Calculated properties

monoclinic As2Se3 (space group P21/c) | HSE06+D3(BJ) | calculated widest DOS gap near the Fermi level E$_F$: 1.736 eV | calculated ε(lowest unoccupied) − ε(highest occupied): 1.736 eV; vs experiment: band gap 2.1 eV (crystalline)
BeGaAlSe$_4$ (space group No. 82), neutral point defect v$_\text{Al}$, supercell size: 56 atoms | HISS | calculated widest DOS gap near the Fermi level E$_F$: 1.756 eV | net μ$_{spin}$ per cell: 3 Bohr magnetons | highest spin magnetic moment among all atomic sites: 0.382 Bohr magnetons
ordered W$_{0.25}$Mo$_{0.75}$S$_{0.25}$Te$_{1.75}$ (space group No. 8), neutral point defect v$_\text{Te}$ (site 1 of 7), supercell size: 24 atoms | r2SCAN+rVV10 | calculated widest DOS gap near the Fermi level E$_F$: 0.260 eV | calculated ε(lowest unoccupied) − ε(highest occupied): 0.260 eV
KBiO$_2$ (space group No. 15), point defect Si$_\text{Bi}$, 1 in every 8 substituted | DFT-r2SCAN | calculated widest DOS gap near the Fermi level E$_F$: 1.927 eV | calculated ε(lowest unoccupied) − ε(highest occupied): 0.048 eV
HNiOF (space group No. 160), point defect Bi$_\text{Ni}$, 1 in every 7 substituted | DFT-HSE06 | calculated widest DOS gap near the Fermi level E$_F$: 4.434 eV | calculated ε(lowest unoccupied) − ε(highest occupied): 0.531 eV | net μ$_{spin}$ per cell: 11 Bohr magnetons | highest spin magnetic moment among all atomic sites: 1.699 Bohr magnetons
RbVN2 (space group Fd-3m) | AM05 | calculated widest DOS gap near the Fermi level E$_F$: 0.599 eV | calculated ε(lowest unoccupied) − ε(highest occupied): 0.599 eV
Bi$_2$InSe$_4$I (space group No. 12), neutral point defect Bi$_\text{i}$, supercell size: 24 atoms | DFT-HSE06 | calculated widest DOS gap near the Fermi level E$_F$: 0.993 eV | calculated ε(lowest unoccupied) − ε(highest occupied): 0.000 eV
RbBrF$_2$ (space group No. 194), point defect Se$_\text{Br}$, 1 in every 8 substituted | DFT-HSE06 | calculated widest DOS gap near the Fermi level E$_F$: 1.963 eV | calculated ε(lowest unoccupied) − ε(highest occupied): 0.718 eV | net μ$_{spin}$ per cell: 1 Bohr magnetons | highest spin magnetic moment among all atomic sites: 0.535 Bohr magnetons
cubic calcium metasilicate perovskite (space group No. 221), point defect Sr$_\text{Ca}$, 25% Sr-doped | DFT-HSE06 | calculated widest DOS gap near the Fermi level E$_F$: 5.627 eV | calculated ε(lowest unoccupied) − ε(highest occupied): 5.627 eV
ordered In$_{0.25}$Ga$_{0.5}$Al$_{0.25}$As (space group No. 25), neutral point defect v$_\text{Ga}$ (site 1 of 2), supercell size: 32 atoms | DFT-r2SCAN (remark: doubtful) | calculated widest DOS gap near the Fermi level E$_F$: 0.831 eV
Mg2Pb5S7 (space group C2/m), Sb substituting for S (site 1 of 4), 1 in 21 | DFT-HSE06 | calculated widest DOS gap near the Fermi level E$_F$: 0.455 eV | calculated ε(lowest unoccupied) − ε(highest occupied): 0.000 eV
MgCdZn2O4 (space group Pmm2), neutral Mg vacancy, 32-atom cell | vdW-DF-cx | calculated widest DOS gap near the Fermi level E$_F$: 0.865 eV | calculated ε(lowest unoccupied) − ε(highest occupied): 0.000 eV
GeSi4 (space group I-4m2) | AM05 | calculated widest DOS gap near the Fermi level E$_F$: 0.432 eV | calculated ε(lowest unoccupied) − ε(highest occupied): 0.432 eV; vs experiment: Si0.8Ge0.2 (alloy, amorphous): optical gap 1.62 eV (film, hydrogenated (a-Si1-xGex:H), glow discharge)
K2NaGaI4 (space group P2/m), neutral Na-on-K antisite (site 1 of 2), 32-atom cell | DFT (LDA) | calculated widest DOS gap near the Fermi level E$_F$: 2.877 eV | calculated ε(lowest unoccupied) − ε(highest occupied): 2.877 eV
ordered Cd$_{0.625}$Hg$_{0.375}$Se$_{0.75}$Te$_{0.25}$ (space group No. 1), neutral point defect v$_\text{Te}$ (next to 2 Cd and 2 Hg), supercell size: 32 atoms | DFT-HSE06 | calculated widest DOS gap near the Fermi level E$_F$: 1.402 eV | calculated ε(lowest unoccupied) − ε(highest occupied): 1.402 eV
CdZnSSe (space group Pmm2), Ga substituting for Zn (site 2 of 3), 1 in 6 | DFT-HSE06 | calculated widest DOS gap near the Fermi level E$_F$: 1.549 eV | calculated ε(lowest unoccupied) − ε(highest occupied): 0.000 eV; vs experiment: Cd0.5Zn0.5S0.5Se0.5 (wurtzite, P63mc): band gap 2.45 eV (film, 300 K, optical transmission)